DFT results

formula	symmetry	case	functional	result	measured
CaC$_{2}$ (calcium carbide)	I4/mmm	biaxial ε$_{∥}$ = +2.4%, (100) plane	GGA-PBEsol	lattice parameter c 6.487 Å; mass density 2.222 g/cm3; average nearest-neighbor distance ⟨d$_{NN}$⟩ 1.714 Å; min. Ca–1NN distance 2.611 Å; distance from Ca to its farthest first-shell neighbor 2.791 Å; relative change in the (100) interplanar spacing -1.053 %	unstrained CaC2 (C11 tetragonal, I4/mmm): density 2.22 g/cm³; unstrained CaC2 (I4/mmm): a = 3.89, c = 6.38 Å
Pt5GaP	P4/mmm	-	GGA-PBEsol	mass density 17.16 g/cm3; average nearest-neighbor distance ⟨d$_{NN}$⟩ 2.518 Å; lattice constant a 3.899 Å; lattice parameter c 6.848 Å; mean Ga-site bond distance (CN = 12) 2.775 Å	a = 3.9, c = 6.856 Å (tetragonal 1-5-1 layered structure, 300 K, synchrotron powder XRD)
KNaTe	P4/nmm	-	r²SCAN+D3(BJ)	calculated minimum direct band gap 2.708 eV	-
rocksalt SrTe	-	+3.6% biaxial strain parallel to (111), zero out-of-plane strain	GW (G0W0@PBE)	calculated E$_{gap}$ 2.9 eV	unstrained SrTe (Fm-3m): smallest direct gap 3.6 eV (optical spectroscopy)
B$_{3}$N$_{2}$As	I$\bar{4}$m2	-	LDA	electron effective mass m* 0.29 mₑ	-
ordered Ga$_{0.75}$Al$_{0.25}$Sb	P$\bar{4}$3m	-	HSE06@PBE	calculated minimum direct band gap 0.959 eV	-
Ti-Al compound TiAl	P$\bar{3}$m1	-	GGA-PBEsol	volume 16 Å3/atom	-
hexagonal TiB$_{2}$	-	-	GGA-PBEsol	compression modulus 266 GPa	bulk modulus 250 GPa (single crystal, 300 K, rectangular parallelepiped resonance)